Calculated properties

formula	symmetry	system	lab value	method	remark	theoretical E_gap [eV]
Al5P3As2	C2	(100) surface plane, 8.8 Å film	-	HSE	-	1.06
Cd2OSe	Pnma	(100) surface plane, 9.0 Å film	-	HSE	-	0.80
Ba2NiF6	P-3m1	(0001) surface plane, 9.0 Å film	-	r2SCAN+rVV10	-	3.58
CsCuF3	P4/mbm	(100) surface, 12.9 Å film	-	r2SCAN+rVV10	-	0.81
Ni6TiGe4	P-6m2	-	-	HSEsol	-	0.00
Y3CuZn2	P4/mmm	(110) surface, 9.8 Å film	-	GGA-PBEsol	-	0.00
Mg5Ag4Cu	P4/mmm	(110) surface plane, 9.1 Å film	-	HSE	-	0.00
La6PdPt3Ge4	C2	-	-	GGA-PBEsol	-	0.00
IrGaGe2	Cmcm	(110) surface plane, 3.6 Å film	-	r²SCAN	-	0.00
ScMn4P2	P42/mnm	(001) surface, 9.1 Å film	-	r²SCAN	doubtful	0.00
CdTe	Pbca	(010) surface, 13.8 Å film	bulk CdTe (F-43m): band gap = 1.5 eV (bulk)	r²SCAN	-	1.85
Ge4S2SeTe	R3m	(11-20) surface, 5.9 Å film	-	HSEsol	-	1.27
InGa3Se4	Pm-3m	-	-	r²SCAN	-	0.00
CrRu5Si4	P4/mmm	-	-	HISS	not the ground state	0.00
Sc4FeTe	C2/c	(010) surface plane, 12.1 Å film	-	optB88-vdW	-	0.00
K2PtCl6-type Rb2HfCl6	-	-	-	GGA-PBEsol	-	4.03
Mg4GaSn5	P4/mmm	(110) surface plane, 7.1 Å film	-	GGA-PBEsol	-	0.00
Ir2Zn2B	P4/mbm	-	-	MS-PBEl	-	0.00
NdNi2GeSb	P4/nmm	-	-	PBEsol+DMFT	4f levels left out	0.00
CaAu2In2	I4/mmm	-	-	HSE	-	0.00
Nb2Se3	P3m1	two-dimensional crystal, 2 layers	bulk Nb2Se3 (P21/m): band gap = 0 eV (a metal, no gap)	rMS-RPBEl	-	0.00
MgNbRuAl	F-43m	-	-	r2SCAN+rVV10	-	0.51
RbSbO2	C2/c	(001) surface plane, 4.7 Å film	-	HSE12s+SOC	-	3.61
BaPdTe	I41md	(110) surface plane, 11.4 Å film	-	HSE	-	1.07
KBrF6	R-3m	(11-20) surface plane, 11.5 Å film	-	HISS+SOC	-	5.42
MgZnSe2	Pmn21	(100) surface plane, 4.1 Å film	-	HSE	-	3.75
Ba2Sr2Zn	-	(001) thin film, about 13 Å thick (on the ordered crystal's own axes), with La for the outermost Sr	-	GGA-PBEsol	-	0.00
LaZrNi2Ge2	P-3m1	(11-20) surface plane, 8.3 Å film	-	vdW-DF-C09	-	0.00
Sc2SiSe	R-3m	(11-20) surface plane, 11.3 Å film	-	HSE12s	-	0.00
CsRbRuCl4Br2	I-4m2	-	-	AM05	-	0.00
CsCaHClF	Pmmm	-	-	HISS	-	5.16
Ag2ZnAsSe4	I-4	-	-	HSE	-	0.00